Simulation summary

Crystal & Space group & Case & Theory & Remark & Result & observed \\
\hline
SrO3 & Aea2 & - & HSE06 & - & computed minimum direct energy gap 4.54 eV; D_calc 3.90 g cm⁻³; energy relative to the most stable decomposition products 74 meV per atom & - \\
V72ZnGe23N24 & Fmm2 & - & r2SCAN & - & D_calc 6.75 g cm⁻³; energy relative to the most stable decomposition products 16 meV per atom; cohesive energy 5.32 eV atom⁻¹; Fermi-level density of states 0.61 per eV per atom & - \\
B19 NbPt & - & - & r2SCAN & - & shear modulus μ 106 GPa; modulus of elasticity 277 GPa & - \\
CePt2Be2N (001) surface & I4/mmm & - & PBEsol & - & specific surface energy 1.68 J m⁻² & - \\
Ba2F5 & R-3m & (0001) surface & r2SCAN+rVV10 & - & specific surface energy 0.36 J m⁻² & - \\
Ca2MgIn8 & P4/mmm & - & r2SCAN & - & D_calc 5.91 g cm⁻³; energy relative to the most stable decomposition products 51 meV per atom; cohesive energy 2.58 eV atom⁻¹; Fermi-level density of states 0.43 per eV per atom & - \\
Rh7Te10 & P-1 & (10-1) surface & r2SCAN+rVV10 & - & specific surface energy 0.55 J m⁻² & - \\
IrB26N27 & Cm & - & r2SCAN+rVV10 & - & mean atomic volume 8.8 Å^3/atom & - \\
CuGaTeSe & Cc & - & r2SCAN & - & ΔEf -0.45 eV atom⁻¹ & - \\
Ag3AsS4 & Pmn2_1 & - & a search for surface states (r2SCAN+rVV10) & - & computed extent of unoccupied surface states into the band gap 0.00 eV; computed extent of occupied surface states into the band gap 0.13 eV; computed portion of the bandgap spanned by surface states 0.13 eV & - \\
ZrGe2O6 & P-31m & - & HSE06 & - & computed VBM–CBM gap 5.32 eV & - \\
La2TaN3 & C2/c & - & r2SCAN & - & magnetic moment per atom 0.00 μB/atom & - \\
Zr5Sb3S & P6_3/mcm & - & PBEsol & - & shear modulus μ 66 GPa; modulus of elasticity 169 GPa & - \\
Sc3MgPt2 (331) surface & Fd-3m & - & r2SCAN & - & specific surface energy 1.38 J m⁻² & - \\
CuHg2InSe4 & Cm & - & the study of doping limits (r2SCAN, against HSE06's band edges) & - & CBM energy minus n-type Fermi-level pinning energy -0.42 eV; p-type doping limit relative to the valence band maximum 0.33 eV; minimum of the electron and hole doping limits -0.42 eV & - \\
chalcopyrite MgSiAs2 & I-42d & - & DD-RSH-CAM with spin-orbit coupling & - & computed VBM–CBM gap 1.89 eV & band gap 1.83 eV \\
TiS & P-6m2 & face: (1 1 2) & r2SCAN & - & surface energy γ of the (112) face with its energetically favored termination 1.42 J m⁻²; work function of the most stable (112) termination 4.15 eV & - \\
LuScSi & I4/mmm & elements: metals & r2SCAN & - & minimum anti-site pair energy 0.46 eV & - \\
Mn3GaAl2 & Cmmm & - & r2SCAN & - & mean atomic volume 13.9 Å^3/atom & - \\
Cu16Al32F & I-42m & no spin & r2SCAN & - & D_calc 4.49 g cm⁻³; cohesive energy 3.85 eV atom⁻¹; Fermi-level density of states 0.303 per eV per atom & - \\
KCu2NbSe4 & Ama2 & neutral Cu vacancy & r2SCAN & - & vacancy-induced change in total magnetic moment 0.00 μB & - \\
CdBeSi2N4 & I-4 & - & r2SCAN & - & bulk modulus K 203 GPa & - \\
Li7NbO6 & R3 & - & r2SCAN & - & mean atomic volume 9.1 Å^3/atom & - \\
Li2Cu4S3 & C2/m & - & HSE06 & - & computed minimum direct energy gap 0.96 eV & - \\
Co2MnGe & Fm-3m & (110) surface & RPBE & on (110), next to Co, Ge and Mn & RPBE energy of N2 fragments coadsorbed on neighboring sites -0.15 eV & - \\
YCrO4 & I41/amd & - & r2SCAN+U & - & bulk modulus K 138 GPa & bulk modulus 136 GPa (zircon, powder, 300 K, high-pressure XRD) \\
Mn2ZnN & P2_1/m & - & r2SCAN & - & computed VBM–CBM gap 0.00 eV & - \\
Cd2GeS4 & I-4 & - & HSE06 & - & computed VBM–CBM gap 2.80 eV & - \\
SrB2O4 & Pbcn & - & derived from a search for surface states (r2SCAN) & - & fraction of the bulk semilocal band gap retained at the surface 94 % & - \\
Sr2Pd2Sb (31-1) surface & C2/c & - & r2SCAN+rVV10 & - & specific surface energy 0.85 J m⁻² & - \\
BaRh4Sb12 & Im-3 & - & r2SCAN+rVV10 & - & magnetic moment per atom 0.00 μB/atom & - \\
SrAlH5 & Pnma & - & HSE06 & - & computed VBM–CBM gap 4.22 eV & - \\